Simulation summary

tetragonal Au₃Nb (space group P4/mmm) by HISS (remark: without LO-TO splitting) → highest zone-center phonon frequency 202 cm-1
trigonal F₆Tl₂Zr (space group P-3m1) by r2SCAN (remark: without LO-TO splitting) → highest zone-center phonon frequency 569 cm-1
HfNb2Pt (space group P42/mmc) by PBEsol (remark: without LO-TO splitting) → highest zone-center phonon frequency 277 cm-1
Ti2Sn (space group P63/mmc), at 8 GPa by r2SCAN (remark: without LO-TO splitting) → highest zone-center phonon frequency 312 cm-1
orthorhombic Ga₅Ti₂Zn (space group Cmmm) by r2SCAN (remark: without LO-TO splitting) → highest zone-center phonon frequency 276 cm-1
tetragonal Al₃Ru₄W (space group I4/mmm), -2.25% [100] uniaxial strain, lateral dimensions fixed by PBEsol (remark: without LO-TO splitting) → highest zone-center phonon frequency 383 cm-1
cubic H₆NaRuY (space group F-43m), (111) plane strained biaxially by -0.8% by r2SCAN (remark: without LO-TO splitting) → highest zone-center phonon frequency 1897 cm-1
rock-salt MgSe (space group Fm-3m), shear strain of +5.4% between the [110] and [001] directions by r2SCAN (remark: without LO-TO splitting) → highest zone-center phonon frequency 183 cm-1
tetragonal GaHf₂Sb₃ (space group P-4m2), at a pressure of 3 GPa by HSE06 (remark: without LO-TO splitting) → highest zone-center phonon frequency 210 cm-1
tetragonal Hf₄InRh (space group P4/mmm) by PET-MAD-S 1.6 (machine-learned potential) (remark: without LO-TO splitting) → highest zone-center phonon frequency 157 cm-1
rhombohedral AgCoCu₃ (space group R3m) by r2SCAN (remark: without LO-TO splitting) → highest zone-center phonon frequency 248 cm-1
scheelite-type LuVO4 (space group I41/a), -2.4% biaxial strain in the (110) plane by r2SCAN (remark: without LO-TO splitting) → highest zone-center phonon frequency 867 cm-1; vs experiment: unstrained LuVO4 (I41/a): highest zone-centre phonon = 830 cm⁻¹ (Raman)
BaSrSnO4 (space group Cmcm) by PBEsol (remark: without LO-TO splitting) → highest zone-center phonon frequency 738 cm-1
orthorhombic GeMg₂Si (space group Amm2) by PBEsol (remark: without LO-TO splitting) → highest zone-center phonon frequency 330 cm-1
orthorhombic La₂Mg (space group Cmcm), under biaxial strain of +1% in the (001) plane, other dimensions fixed by PBEsol (remark: without LO-TO splitting) → highest zone-center phonon frequency 190 cm-1
CaVO2H (space group P4/mmm) by PBEsol (remark: not the ground state; doubtful; without LO-TO splitting) → highest zone-center phonon frequency 1734 cm-1